First-principles data

trigonal BiCl6KMg (space group P312); B3PW91; calculated electronic band gap: 5.31 eV
monoclinic As4Ca5Sr3 (space group C2), [010], [001] shear strain component = +1.12%; r²SCAN; calculated electronic band gap: 0.00 eV
cubic GeHf3O8 (space group P-43m); DD-RSH-CAM; calculated electronic band gap: 7.14 eV
rhombohedral CaCsN3O6 (space group R3); GGA-PBEsol; calculated electronic band gap: 2.66 eV
Ga2BNP2 (space group Cm); rVV10; calculated electronic band gap: 0.30 eV
cubic PtSiTi (space group F-43m), pressure: 6 GPa; r²SCAN; calculated electronic band gap: 1.12 eV
cubic N4ScZr3 (space group Pm-3m); HSE; calculated electronic band gap: 0.00 eV
triclinic LiNaNi2O4 (space group P-1); r²SCAN (remark: doubtful: the gap is so narrow that the bands may be crossed or inverted); calculated electronic band gap: 0.14 eV
hexagonal ZnS (zinc monosulfide) (space group P6_3mc); sX-LDA; calculated electronic band gap: 3.10 eV; vs measured: ZnS (phase not stated): band gap = 3.68 eV (bulk, approximate value)
cubic Be4O3S (space group P-43m); HSE; calculated electronic band gap: 3.99 eV
tetragonal BrIO2Y2 (space group P4mm); r²SCAN+D3(BJ); calculated electronic band gap: 3.99 eV
GeSn2S2Se4 (space group P3m1), on the lattice of NbSn2S2Se4; rSCAN; calculated electronic band gap: 0.22 eV
In2Ga2BNP4 (space group Cm); HISS; calculated electronic band gap: 1.04 eV
rock-salt CdS (space group Fm-3m), +0.5% uniaxial strain along [110]; r²SCAN; calculated electronic band gap: 0.71 eV; vs measured: unstrained CdS (β): band gap = 2.5 eV (single crystal)
trigonal Mg2Pb2SSe3 (space group P3m1); HSE; calculated electronic band gap: 1.97 eV
tetragonal Ba2GaNbO6 (space group I4/mmm), constrained to the Sr2GaNbO6 lattice; HSE; calculated electronic band gap: 5.08 eV
rhombohedral LaLiTe2 (space group R-3m); HSE; calculated electronic band gap: 1.69 eV
tetragonal Bi2BrO4Tm (space group P4/mmm), +1.5% biaxial strain parallel to (001), zero out-of-plane strain; PBEsol+U; calculated electronic band gap: 1.17 eV
monoclinic MoSi4V (space group C2/m), constrained to the TaMoSi4 lattice; GGA-PBEsol; calculated electronic band gap: 0.00 eV
tetragonal Co2MgTa (space group P4/mmm), +1.6% equibiaxial strain in (001); DFT-LDA; calculated electronic band gap: 0.00 eV
rhombohedral As4Ga7Sb3 (space group R3m), pressure: 8 GPa; DFT-LDA; calculated electronic band gap: 0.00 eV
tetragonal Au2RhZn4 (space group I4/mmm); HSE; calculated electronic band gap: 0.00 eV
tetragonal InPdTi2 (space group P4/mmm); HISS; calculated electronic band gap: 0.00 eV
hexagonal CaCuP (space group P6_3/mmc); HSE (remark: doubtful); calculated electronic band gap: 0.65 eV; vs measured: CaCuP (hexagonal, planar Cu-P sheets, P63/mmc): band gap = 0.9 eV (film, optical transmission and reflection)
trigonal HgS3Se3Zn5 (space group P3m1); r²SCANh; calculated electronic band gap: 1.86 eV
monoclinic Ge3SeTe2 (space group C2/c); MS2; calculated electronic band gap: 0.30 eV
orthorhombic Al3GaInP5 (space group Imm2), +1% biaxial strain parallel to (001), zero out-of-plane strain; HSE; calculated electronic band gap: 2.30 eV
3R-tungsten(IV) selenide, +0.5% equibiaxial strain in (0001); GFN1-xTB (tight binding) (remark: doubtful: it relaxed to a cell whose proportions differ from the given one's by over 8%); calculated electronic band gap: 1.32 eV; vs measured: unstrained WSe2 (P63/mmc): band gap = 1.21 eV (indirect, bulk)
trigonal Cd3MgSe6Zn2 (space group P3m1); r²SCAN+rVV10; calculated electronic band gap: 1.35 eV
MgZnTe2 (space group P-4m2); LAK; calculated electronic band gap: 2.43 eV
hexagonal AgAl2CuO4 (space group P-6m2), -1% equibiaxial strain in (0001); HSE; calculated electronic band gap: 2.46 eV
orthorhombic Ag3NbS2Se2 (space group Cmm2); HSE; calculated electronic band gap: 2.34 eV